Calculated properties

compound, space group, observed, method, result
WTc2Ge (110) surface, "Fm-3m, No. 225", -, r²SCAN+rVV10, surface energy γ 2.73 J/m2
TaSe2I2, "P-1, No. 2", -, DD-r²SCANH with spin-orbit coupling, calculated band gap Eg 1.75 eV
Gd2Be2O5, "C2/c, No. 15", -, DFT-r2SCAN, net spin moment 0.00 μB per atom
Sr3MgZrO6, "R-3c, No. 167", -, DFT-r2SCAN, calculated band gap Eg 4.44 eV
2H-AgGaO2, -, AgGaO2 (Pna21): band gap = 2.2 eV (powder), DFT-HSE06, calculated minimum direct band gap 3.47 eV
CsCuHfTe3, "Cmcm, No. 63", -, DFT-r2SCAN, net spin moment 0.00 μB per atom
"Si: silicon with 3 B, 1 N and 1 H added, and 3 Si removed, in charge state −2, structure 9b799a", -, -, PBEsol, ΔE vs. initial structure 0.43 eV
H|Si1Ge1|H with 19×10¹² holes per cm², -, -, DFT-r2SCAN, Stark-induced change in the band gap -64 meV; Vg -1.71 V; capacitance-equivalent SiO₂ thickness 1.77 nm